{"compound": "tetragonal lead tungsten oxide", "experiment": "formation enthalpy -1.937 eV/atom (298 K, Kubaschewski's thermochemical tables)", "method": "rVV10", "ΔEf [eV/atom]": -2.12}
{"compound": "praseodymium dihydride (PrH2)", "space_group": "#225", "experiment": "formation enthalpy -47.4 kcal/mol (298 K)", "method": "optB88-vdW", "ΔEf [eV/atom]": -0.68}
{"compound": "Tl2TeI6", "space_group": "#14", "method": "BEEF-vdW", "ΔEf [eV/atom]": -0.42}
{"compound": "CsLaP4O12", "space_group": "#4", "method": "r²SCAN", "ΔEf [eV/atom]": -2.63}
{"compound": "GdFeO3", "space_group": "Pnma", "experiment": "formation enthalpy -2.83 eV/atom (compiled experimental thermochemistry)", "method": "r²SCAN+rVV10", "ΔEf [eV/atom]": -2.82}
{"compound": "monoclinic lithium metaborate", "experiment": "formation enthalpy -1018 kJ/mol, or -2.638 eV/atom (monoclinic)", "method": "r²SCAN+rVV10", "ΔEf [eV/atom]": -2.57}
{"compound": "YAu3", "space_group": "Pmmn", "method": "revPBE+D3", "ΔEf [eV/atom]": -0.72}
{"compound": "CsTa3O6(SeO3)2", "space_group": "#164", "method": "vdW-DF2", "ΔEf [eV/atom]": -2.39}
{"compound": "sigma-Ta2Al", "experiment": "formation enthalpy -34.2 kJ/mol (298 K, Knudsen effusion mass spectrometry)", "method": "BEEF-vdW", "ΔEf [eV/atom]": -0.25}
{"compound": "Cu4O3", "space_group": "I41/amd", "method": "HSE06+D3", "ΔEf [eV/atom]": -0.52}
{"compound": "austenitic Ni2MnGa", "experiment": "formation enthalpy -119 kJ/mol (give or take 0.04, by high-temperature direct reaction calorimetry)", "method": "RPBE", "ΔEf [eV/atom]": -0.29}
{"compound": "LaAgSb2", "space_group": "P4/nmm", "method": "HSEsol", "ΔEf [eV/atom]": -0.90}
{"compound": "trigonal strontium digermanide", "method": "r²SCAN", "ΔEf [eV/atom]": -0.58}
{"compound": "TaCl3", "space_group": "C2/m", "experiment": "TaCl3 (phase not stated): formation enthalpy -540 kJ/mol", "method": "HSE06, corrected for spin-orbit coupling", "ΔEf [eV/atom]": -1.32}
{"compound": "β-MnS", "space_group": "F-43m", "experiment": "formation enthalpy -47.6 kcal/mol (β, sphalerite, 298 K)", "method": "revPBE+D3", "remark": "D3 may have made this false", "ΔEf [eV/atom]": -0.87}
{"compound": "rock-salt lanthanum monophosphide", "experiment": "formation enthalpy -72.2 kcal/mol, or -1.57 eV/atom (NaCl type)", "method": "r²SCAN+rVV10", "ΔEf [eV/atom]": -1.82}
{"compound": "cubic perovskite barium iridium trioxide", "method": "HSE06, corrected for spin-orbit coupling", "ΔEf [eV/atom]": -1.55}
{"compound": "B20 manganese silicide", "experiment": "formation enthalpy -14.48 kcal/mol (298 K)", "method": "B3LYP", "ΔEf [eV/atom]": 0.12}
{"compound": "EuOs4Sb12", "space_group": "Im-3", "method": "r²SCANh", "ΔEf [eV/atom]": -0.25}
{"compound": "pyrochlore yttrium dititanate", "experiment": "formation enthalpy -3870 kJ/mol (powder, 298.15 K, oxide melt solution calorimetry)", "method": "r²SCAN+D3", "ΔEf [eV/atom]": -3.68}
{"compound": "Pt5Se4 (platinum selenide)", "space_group": "#14", "experiment": "formation enthalpy -242.7 kJ/mol (monoclinic, 298 K)", "method": "MS2", "ΔEf [eV/atom]": -0.27}
{"compound": "EuPO4", "space_group": "P21/c", "experiment": "formation enthalpy -1870 kJ/mol, or -3.231 eV/atom (powder, 298 K, oxide melt solution calorimetry)", "method": "HSEsol", "ΔEf [eV/atom]": -2.97}
{"compound": "AgBiP2Se6", "space_group": "#148", "method": "LDA", "ΔEf [eV/atom]": -0.15}
{"compound": "CsTmZnTe3 (cesium thulium zinc telluride)", "space_group": "#63", "method": "BLYP", "ΔEf [eV/atom]": -1.16}
{"compound": "millerite (NiS)", "space_group": "R3m", "experiment": "formation enthalpy -82 kJ/mol (millerite, 298.15 K)", "method": "vdW-DF3-opt2", "ΔEf [eV/atom]": -0.45}
{"compound": "Ba2ZnV2O8 (barium zinc vanadium oxide)", "space_group": "#14", "method": "B3LYP", "ΔEf [eV/atom]": -2.88}
{"compound": "farringtonite (magnesium orthophosphate)", "experiment": "formation enthalpy -3780.7 kJ/mol (farringtonite, 298 K)", "method": "r²SCAN", "ΔEf [eV/atom]": -2.87}
{"compound": "niobium triselenide (NbSe3)", "space_group": "#11", "method": "revPBE+D3", "ΔEf [eV/atom]": -0.70}
{"compound": "corundum-type divanadium trioxide", "space_group": "#167", "experiment": "formation enthalpy -1218.8 kJ/mol (hexagonal, 298 K)", "method": "revTPSS", "ΔEf [eV/atom]": -2.33}
{"compound": "In4(P2S6)3", "space_group": "#14", "method": "vdW-DF3-opt2", "ΔEf [eV/atom]": -0.39}
{"compound": "AgPd(IO3)3", "space_group": "P-1", "method": "vdW-DF-cx", "ΔEf [eV/atom]": -0.34}
{"compound": "Li2WO4", "space_group": "R-3", "experiment": "formation enthalpy -1604 kJ/mol (trigonal)", "method": "HSE06, corrected for spin-orbit coupling", "ΔEf [eV/atom]": -2.28}